DFT results

Compound, Symmetry, Case, Theory, Remark, Result, experiment
ZnVF5, C2/c, -, hybrid DFT (HSE06), -, calculated band-gap energy 3.3 eV, -
(110)-oriented ordered Zn0.5Cd0.5O surface, #123, t_film = 9.0 Å, r2SCAN+D4, -, ionization energy 4.7 eV, -
ordered Ge0.5Si0.5O2, #65, "neutral point defect V_{Ge}, 24-atom simulation cell", SCAN, -, total spin magnetic moment of the cell 3.986 μB; largest local spin magnetic moment μ_spin 0.432 μB, -
B4HfV, #71, -, PET-OMAD-S (machine-learned potential), -, transverse sound velocity vt of the polycrystalline aggregate 5.080 km s⁻¹; θD from the mean sound velocity 804.7 K, -
D023 Al3Hf, -, -, DFT-PBE, -, heat of formation -0.4 eV atom⁻¹, "formation enthalpy = -148 kJ/mol (give or take 0.021, at 300 K, by direct drop calorimetry)"
SeTeW, #186, "ultrathin sheet, 3-layer slab", HSE06@PBE, "doubtful: the step to a band edge, which was taken from another method's bands, may not hold here", "calculated direct gap Eg,dir 0.720 eV", -
(11-20)-oriented ordered Cd0.5Zn0.5Te surface, #156, t_film = 8.8 Å, PBE0@PBE, -, "calculated direct gap Eg,dir 3.195 eV", -
AgCd2AlTe4, Amm2, -, AM05, -, calculated largest spacing between adjacent energy levels near the Fermi level 0.209 eV; calculated energy gap between occupied and unoccupied states 0.209 eV, -
3R-WS2, R3m, "Se substituting for S (site 1 of 2), 1 in 24", r2SCAN+D3(BJ), -, energy of substitution 0.6 eV, -
SSe2Sn3, #164, -, DFT-PBEsol, -, heat of formation -0.5 eV atom⁻¹, -
AlGa5P6, #156, "point defect Sn_{Ga} (site 3 of 5), Sn doping level: 6.67%", DFT-PBE, -, unit cell dimension a 3.918 Å; length of lattice vector c 19.18 Å; average distance from the dopant site to its 4 nearest neighbors 2.546 Å; change in cell volume per atom 1.881 %, -
rhombohedral BiI3, -, "ultrathin sheet, 2-layer slab", PBE+D3(BJ), -, electron affinity χ 3.9 eV, -
WMoSe2Te2, Pm, "I substituting for Se (site 1 of 4), 12.5% I", rev-vdW-DF2, "doubtful: the average over energy may be far from the value at the Fermi level itself, and can even change the other way", average DOS within approximately ±0.4 eV of the Fermi level 0.318 states/eV per atom, -
Sr2SnBiP2, P4mm, "(110) surface, 12.6 Å film", DFT-PBE, -, mean nearest-neighbour (NN) spacing 2.703 Å; film thickness measured between the outermost atomic centers 9.634 Å; closest atom–atom distance 2.482 Å, -
ordered In0.2Ga0.2Al0.6As, #8, -, DFT-PBE, -, mh* (harmonic average over directions) 0.354 mₑ, -
ordered SnS1.5Se0.5, #26, "ultrathin sheet, 1 layer thick", HSE03, doubtful, ionization energy 6.9 eV, -
(11-20)-oriented Ga2InP3 surface, #156, t_film = 3.9 Å, DFT-PBEsol, -, electron affinity χ 3.8 eV, -
wurtzite OZn, -, -, RPBE, -, calculated band-gap energy 0.9 eV, band gap = 3.3 eV (hexagonal)
(010)-oriented CN2Ta3 surface, #40, t_film = 13.5 Å, DFT-PBEsol, -, mean nearest-neighbour (NN) spacing 2.052 Å; film thickness measured between the outermost atomic centers 12.52 Å; closest atom–atom distance 1.950 Å, -
(110)-oriented ordered Sn0.5Ge0.5 surface, #216, "H-passivated thin film, t = 10.8 Å", DFT-PBEsol, -, electron affinity χ 3.9 eV, -
(001)-oriented LaO3Y surface, #12, t_film = 17.2 Å, DFT (r2SCAN), -, surface formation energy 0.8 J/m^2, -
CrCs2S2, #72, -, DFT-PBE, -, average DOS within approximately ±0.4 eV of the Fermi level 0.440 states/eV per atom; spin polarization near the Fermi level 98.71 %; largest local spin magnetic moment μ_spin 3.217 μB, -
BrCl5CsRbSn, #44, -, DFT-PBE, doubtful, mh* (harmonic average over directions) 1.668 mₑ, -
ordered Hf0.5Ti0.5N, #123, -, r2SCAN+rVV10, -, average DOS within approximately ±0.2 eV of the Fermi level 0.396 states/eV per atom; Fermi-surface average of vF 7.636 10⁵ m/s, -